Computed values

r2SCAN meta-GGA gives a (02-21)-oriented surface of rhombohedral Ge2Ni3 in R-3m (no spin) a specific surface energy of 1.5 J m-2.
r2SCAN+U predicts that orthorhombic B2Fe3LiMg2O10 in Pbam has a shear modulus of elasticity of 69 GPa and an elastic modulus (E) of 181 GPa.
r2SCAN meta-GGA predicts that trigonal Li3Mn2N6YZr2 in P3m1 has a B0 of 141 GPa.
r2SCAN meta-GGA predicts that orthorhombic BaIn2Pt5 in Pna2_1 has a calculated density of 13.57 g/cc, a decomposition energy ΔEd (compound minus competing phases) of 130 meV/atom, an E_coh of 4.96 eV/atom and an electronic DOS g(EF) of 0.51 per eV per atom.
r2SCAN+U fit to orders predicts that wurtzite CoO in P6_3mc has a Weiss temperature θ from a fit to spin-configuration energies of -343 K. In the lab, CoO (MgO type, Fm-3m) shows a Curie-Weiss temperature of -330 K.
r2SCAN meta-GGA predicts that trigonal Fe5Mn4 in P-3m1 has a calculated density of 7.49 g/cc, a decomposition energy ΔEd (compound minus competing phases) of 100 meV/atom, an E_coh of 3.93 eV/atom and an electronic DOS g(EF) of 0.84 per eV per atom.
r2SCAN meta-GGA predicts that monoclinic Mo2O6Si in P2_1/c has a computed band gap of 0.4 eV.
r2SCAN+rVV10 predicts that LiIn4GeBi3 in P-43m has a shear modulus of elasticity of 20 GPa and an elastic modulus (E) of 52 GPa.
r2SCAN+U gives triclinic Lu2NiO4 in P-1 a formation energy of -3.1 eV/atom.
r2SCAN+rVV10 gives TlGaSe2 in P41212 a magnetic moment per atom of 0.0 μ_B/atom.
r2SCAN+rVV10 gives trigonal ScSe6Ti2 in P-31m a B0 of 39 GPa.
r2SCAN meta-GGA gives Sc4TiMn2Ni in R-3m a cell volume per atom of 19 A^3/atom.
r2SCAN meta-GGA predicts that Cr5C2Se in P1 has a maximum local magnetic moment of 3.47 μB, a magnetization of 0.48 T and an abs((N_↑ − N_↓)/(N_↑ + N_↓)) at EF of 21 %.
r2SCAN+rVV10 predicts that orthorhombic CrS3Th in Pnma has a calculated density of 6.16 g/cc, a decomposition energy ΔEd (compound minus competing phases) of -8 meV/atom and an E_coh of 5.63 eV/atom.
r2SCAN meta-GGA gives rhombohedral Co8Sn in R-3 a formation energy of 0.1 eV/atom.
r2SCAN meta-GGA predicts that TaMo2C2 in P63cm has a computed band gap of 0.0 eV.
the RPA on formation and cohesion (on r2SCAN's orbitals) gives monoclinic AsBePSi in Cc (remark: from grey As) an E_f (RPA) of -0.40 eV/atom.
r2SCAN meta-GGA gives monoclinic Mg2Sc2Te5 in C2/m a formation energy of -1.3 eV/atom.
r2SCAN meta-GGA predicts that tetragonal Ca7LaLi4N8Ni4 in P-4 has a magnetic moment per atom of 0.1 μ_B/atom.
r2SCAN meta-GGA predicts that MoN2 in R3m has a formation energy of 0.4 eV/atom.
PBEsol+DMFT at 600 K with a fixed double counting, paramagnetic predicts that MoMnGa8 in Pm-3m (double counting: fixed, bands: pbesol, kelvin: 600) has a DMFT gap in the paramagnetic phase of 0.0 eV, a DMFT quasiparticle mass enhancement m*/mb of 1.39, a Sommerfeld constant per formula unit calculated within DMFT of 12.2 mJ/(mol K²), a DMFT persistent local moment of 0.46 μB and an instantaneous local moment (DFT+DMFT) of 1.94 μB.
G0W0 with spin-orbit coupling predicts that BaZrS3 in Cmcm has a computed band gap of 1.7 eV. Experimentally, BaZrS3 (Pnma) has a band gap of 1.78 eV (powder, diffuse reflectance).
r2SCAN+rVV10 gives monoclinic K7P3 in P2_1/m a magnetic moment per atom of 0.0 μ_B/atom.
r2SCAN meta-GGA predicts that rhombohedral NdO6RbTa2 in R-3m has a cell volume per atom of 15 A^3/atom.